Calculated properties

When SnSiGe2 (P3m1) (+0.75% biaxial strain in the (0001) plane) is calculated with PET-OMat-S (machine-learned potential), the V/N is 26 Å³ per atom.
We ran DFT-LDA on rock-salt lithium hydride (+1.5% uniaxial strain along [110]) and found that its V/N is 8 Å³ per atom. As measured, unstrained LiH (Fm-3m) has a volume of 8.16 Å³/atom (diffraction).
When hexagonal BaSe$_3$V is calculated with DFT (PBE), the V/N is 26 Å³ per atom. As measured, BaSe3V (P63/mmc) has a volume of 24.87 Å³/atom (diffraction).
We ran SevenNet-l3i5 (machine-learned potential) on hexagonal Na3Sb (P63/mmc) (+1.2% biaxial strain in the (11-20) plane) and found that its V/N is 30 Å³ per atom. In the lab, unstrained Na3Sb (P63/mmc) shows a volume of 29.48 Å³/atom (diffraction).
We ran PET-MAD-S 1.6 (machine-learned potential) on HfS$_4$Sn (Cmmm, no. 65) (at 0.5 GPa) and found that its V/N is 23 Å³ per atom.
When MgH$_2$ (magnesium hydride) (Imma, no. 74) (started as C2/m) is calculated with PET-MAD-S 1.6 (machine-learned potential), the V/N is 16 Å³ per atom. In experiments on MgH2 (P42/mnm), the volume is 10.27 Å³/atom (diffraction).
When PdPtSi$_2$ (Pmn2$_1$, no. 31) (+1.2% uniaxial strain along [100]) is calculated with SevenNet-0 (machine-learned potential), the V/N is 15 Å³ per atom.
When CoCuNi (Cm, no. 8) (-2% uniaxial strain along [010]) is calculated with MACE-MPA-0 (machine-learned potential), the V/N is 11 Å³ per atom.
We ran DFT-LDA on AlFeLa$_2$O$_6$ (Fm$\bar{3}$m, no. 225) (remark: doubtful) and found that its V/N is 10 Å³ per atom.
We ran Buckingham (force field) on rutile TiO2 (P42/mnm) (+2% uniaxial strain along [100]) and found that its V/N is 10 Å³ per atom. In experiments on unstrained TiO2 (P42/mnm), the volume is 10.38 Å³/atom (diffraction).
When MgPb$_4$S$_4$Se (Cm, no. 8) is calculated with PET-OMat-S (machine-learned potential), the V/N is 26 Å³ per atom.
When Al$_2$GaN$_4$Y (C2/m, no. 12) (+1% uniaxial strain along [100]) is calculated with r2SCAN meta-GGA, the V/N is 10 Å³ per atom.
When Mg$_2$O$_3$Zn (Immm, no. 71) (-1% biaxial strain in the (010) plane) is calculated with DFT (PBE), the V/N is 10 Å³ per atom.
When WMoAl10 (P312) (-2% biaxial strain in the (0001) plane) is calculated with DFT (PBEsol), the V/N is 15 Å³ per atom.
When Al$_2$As$_3$In$_2$P (R3m, no. 160) (-2.4% biaxial strain in the (11-20) plane) is calculated with r2SCAN meta-GGA, the V/N is 20 Å³ per atom.
When jacobsite (Mn ferrite) is calculated with CHGNet 0.3.0 (machine-learned potential), the V/N is 12 Å³ per atom. Experimentally, it has a volume of 10.96 Å³/atom (diffraction).